Simulation summary

formula	symmetry	case	experiment	method	remark	result
TiSi<sub>2</sub>C<sub>3</sub>	Cmc2<sub>1</sub>	-	-	PBEsol	doubtful	static relative permittivity 19.3
wurtzite SiGe	P6<sub>3</sub>mc	-	-	Tersoff (force field)	-	atomic volume 21.3 Å3/atom
beta-Li3PO4	Pmn21	+1.6% uniaxial strain along [001]	-	rSCAN	-	hole effective mass m<sub>h</sub>* harmonically averaged over directions 3.345 m_0
As<sub>2</sub>Te<sub>3</sub>	-	2D form, under an in-plane biaxial strain of +4.8%	-	HSE06@PBE	-	calculated minimum direct energy gap 0.881 eV
GaAlN<sub>2</sub>	R3m	-	-	PBE	-	atomic volume 11.2 Å3/atom
CaCuP	P6<sub>3</sub>/mmc	biaxially strained by -0.5% in the (0001) plane	-	PBEsol	-	density of states within about 0.2 eV of the Fermi energy 0.177 states/eV per atom; energy difference ΔE with respect to the unstrained lattice 0.793 meV atom⁻¹
Sn<sub>2</sub>Ge<sub>2</sub>P<sub>2</sub>IBr	-	2D form, under an in-plane biaxial strain of +1.5%	-	HSE06	doubtful	conduction band minimum below the vacuum level 4.11 eV
Ag4AuNiSn2	P-4m2	on the lattice of Ag4CuNiSn2	-	PBEsol	doubtful	Fermi-level density of states 0.397 states/eV per atom
TiSi<sub>5</sub>N<sub>8</sub>	I-4	-	-	GFN1-xTB (tight binding)	-	frequency of the lowest Γ-point optical mode (negative values denote imaginary frequencies) 181.4 cm-1
Rb<sub>3</sub>K<sub>3</sub>Ag<sub>2</sub>O<sub>2</sub>	P-4m2	-	-	SevenNet-0 (machine-learned potential)	without LO-TO splitting	ω<sub>max</sub>(Γ) 255 cm-1
YNbO<sub>4</sub>	P2/c	biaxially strained by +1.5% in the (010) plane, cell otherwise fixed	unstrained YNbO4 (C2/c): band gap 4.1 eV (powder, absorption edge and luminescence excitation)	HSE06@PBE	-	calculated minimum direct energy gap 5.701 eV
B2NP	R3m	-	-	PW91	-	atomic volume 9.0 Å3/atom